compound & space group & case & functional & remark & result & experimental value \\
\hline
IrLiRb$_{2}$I$_{6}$ & P-3m1, trigonal & - & HSE06 & - & calculated band gap 2.8 eV & - \\
LaIrC2 & Cmcm & - & PBEsol & without LO-TO splitting & top optical phonon 1292 cm-1 & - \\
potassium niobate & R-3, rhombohedral & - & PBEsol & - & volume 15 Å³/atom & KNbO3 (P4mm): volume 12.98 Å³/atom (diffraction) \\
Ga$_{3}$AlSr$_{2}$S$_{4}$Se$_{4}$ & Pm, monoclinic & - & r2SCAN+D4 & - & mean electron mass 0.49 m_e & - \\
zinc germanium phosphide & P-4m2, tetragonal & - & PBEsol & without LO-TO splitting & top optical phonon 377 cm-1 & ZnGeP2 (I-42d): highest zone-centre phonon 399 cm⁻¹ (optical phonon spectroscopy) \\
Nb$_{4}$Zr & R-3m, rhombohedral & - & HSE06 & - & elastic constant C33 190.6 GPa; elastic constant C44 47.38 GPa; Poisson's ratio (Hill average) 0.400; longitudinal speed of sound in a polycrystal 4.908 km/s; transverse speed of sound in a polycrystal 2.002 km/s; elastic Debye temperature 254.0 K & - \\
YAgF4 & P4/mmm & - & TASK & doubtful & hole mass (harmonic mean over directions) 9.208 m_e & - \\
Sb$_{2}$S$_{2}$Te & R-3m, rhombohedral & -0.75% biaxial strain in the (0001) plane & PBEsol+D3 & - & energy relative to the unstrained cell 0.838 meV/atom; mean in-plane stress, positive in tension -0.732 GPa & - \\
Al$_{2}$Ga$_{5}$As$_{4}$Sb$_{3}$ & R3m, rhombohedral & -1.5% biaxial strain in the (10-10) plane & GAM & - & energy relative to the unstrained cell 4.251 meV/atom; mean in-plane stress, positive in tension -1.637 GPa & - \\
Cd$_{3}$Co$_{2}$FeRh$_{3}$Sc$_{3}$ & Imm2, orthorhombic & - & PBEsol & - & mean distance from Co to its 8 nearest neighbours 2.690 Å & - \\
AgFeO$_{4}$ & I-4, tetragonal & - & MACE-MPA-0 (machine-learned potential) & - & shear modulus (Hill average) 16.55 GPa; Young's modulus (Hill average) 41.06 GPa; elastic constant C11 70.79 GPa; elastic constant C12 -7.34 GPa; elastic constant C13 19.39 GPa; elastic constant C33 34.43 GPa & - \\
Zr3TiIn2C2 & P3m1 & - & r2SCAN & - & density of states within about 0.2 eV of the Fermi level 0.271 states/eV per atom & - \\
Au$_{2}$K$_{2}$SeS$_{3}$ & Amm2, orthorhombic & - & SevenNet-0 (machine-learned potential) & - & bulk modulus 16 GPa & - \\
ZnSc$_{2}$O$_{4}$ & R3m, rhombohedral & at 4 GPa & PBEsol & without LO-TO splitting & top optical phonon 681 cm-1 & - \\
RuPb4P4 & P1 & - & SOGGA11 & - & density of states within about 0.2 eV of the Fermi level 0.243 states/eV per atom & - \\
cubic AlLiK$_{2}$H$_{6}$ & - & +0.8% biaxial strain in the (001) plane & PBEsol & without LO-TO splitting & top optical phonon 1469 cm-1 & - \\
NaTe & R3m, rhombohedral & - & evGW0@r2SCAN & - & calculated smallest direct gap 1.722 eV & - \\
SnLi$_{2}$SSe$_{2}$ & Imm2, orthorhombic & - & MS0 & doubtful & mean electron mass 0.34 m_e & - \\
PdIn & P6$_{3}$/mmc, hexagonal & - & PBEsol & - & volume 20 Å³/atom & - \\
Cu2ZrP2 & P-3m1 & - & MS-PBEl & - & volume 15 Å³/atom & - \\
TiTaSi$_{2}$P$_{2}$ & P4mm, tetragonal & - & HSE06 & doubtful: it includes the strain energy of another functional's geometry & energy of formation -0.7 eV/atom & - \\
MgPt2In & I4/mmm & - & optB88-vdW & - & density of states within about 0.2 eV of the Fermi level 0.363 states/eV per atom; mean Fermi velocity 7.525 10⁵ m/s; shear modulus (Hill average) 49.62 GPa; Young's modulus (Hill average) 133.7 GPa; elastic constant C11 198.2 GPa; elastic constant C12 98.55 GPa & - \\
CaZnSi & P4/nmm & - & r2SCAN+D3(BJ) & - & density of states within about 0.2 eV of the Fermi level 0.149 states/eV per atom & - \\
Al$_{5}$P$_{2}$AsBi$_{2}$ & C2, monoclinic & - & r2SCAN+SOC & - & hole mass (harmonic mean over directions) 0.237 m_e & - \\